DFT results

- MoTa₂ (space group P3̄m1): DFT (PBE) bulk modulus 218 GPa
- CoPd₂Ni₃ (space group Amm2), (001)-plane biaxial strain: -3.6%, cell clamped out of plane: DFT (PBE) mean distance to the nearest neighbour 2.451 Å, shortest distance from Pd to its first shell of neighbours 2.556 Å, longest distance from Pd to its first shell of neighbours 2.618 Å
- GeF4 (space group I4/mmm), at 2 GPa: r2SCAN+D3(BJ) (remark: doubtful) lattice constant c 7.583 Å
- 3C-SiC (space group F4̄3m): TPSS (remark: doubtful: it includes the strain energy of another functional's geometry) energy relative to the P3m1 structure -588.4 meV/atom
- NiGe (space group P6₃/mmc): DFT-LDA volume 13 Å³ per atom [experiment: NiGe (Pnma): volume = 13.40 Å³/atom (diffraction)]
- WMoO6 (space group P4cc): SevenNet-0 (machine-learned potential) lowest optical phonon at the zone centre (negative if imaginary) -59.39 cm⁻¹
- B2 HfIr (space group Pm-3m): SevenNet-0 (machine-learned potential) (remark: doubtful: the cell is unstable against strain in DFT) elastic constant C11 188.1 GPa, elastic constant C12 220.8 GPa, elastic constant C44 29.21 GPa
- GaAl2PAs2 (space group P3m1): HSE06 hybrid DFT theoretical smallest direct gap 2.153 eV
- GeHfO₄ (space group P321): r2SCAN meta-GGA formation energy -2.6 eV per atom
- NbPtTe₄ (space group P2/m): r2SCAN meta-GGA density of states within about 0.2 eV of the Fermi level 0.619 states/eV per atom
- In5BN6 (space group R3): r2SCAN meta-GGA mean electron effective mass 0.06 electron masses
- Al₆P₄AsSb (space group Cm): GFN1-xTB (tight binding) volume 22 Å³ per atom
- NbW₂Mo₃C₆ (space group P3m1): MACE-MPA-0 (machine-learned potential) formation energy -0.1 eV per atom
- Mo2SSe2Te (space group P3m1), +1.6% biaxial strain in the (0001) plane, other dimensions held: PBE0@PBE theoretical smallest direct gap 1.880 eV
- BaSrTi₂O₆ (space group Pmm2), [001] axis strained by +2.4%, remaining dimensions unchanged: r2SCAN meta-GGA mean electron effective mass 0.76 electron masses
- ordered Si₂.₅Ge₀.₅N₄ (space group Pm), (001) plane strained biaxially by +3%: DFT (PBEsol) mean electron effective mass 0.46 electron masses
- Ba₂InVO₆ (space group P4/mmm): HSE03 theoretical band gap 0.0 eV
- Bi₂TiScO₆ (space group Amm2), keeping the Bi₂TiAlO₆ lattice: AM05 density of states within about 0.2 eV of the Fermi level 0.281 states/eV per atom
- GaBiO₄ (space group P3₁21), (0001) plane strained biaxially by -1.5%: DFT (PBE) strain normal to the (0001) plane 0.760 %
- L21 Ni₂CuSn: PW91 density of states within about 0.2 eV of the Fermi level 0.521 states/eV per atom, mean Fermi velocity 6.451 10⁵ m/s
- Ca3SiS (space group Pm-3m): DFT (PBE) formation energy -0.8 eV per atom
- AgAuCuSn (space group P3m1), (0001) plane strained biaxially by -1%: PET-OMAD-S (machine-learned potential) volume 19 Å³ per atom
- cubic LaTiO3 (space group Pm-3m), +1.2% biaxial strain in the (001) plane: PET-MAD-S 1.6 (machine-learned potential) energy relative to the unstrained cell 3.576 meV/atom, mean in-plane stress, positive in tension 3.890 GPa
- MnRu₃ (space group Pmmm): MACE-MPA-0 (machine-learned potential) (remark: without LO-TO splitting) highest zone-center phonon frequency 174 cm⁻¹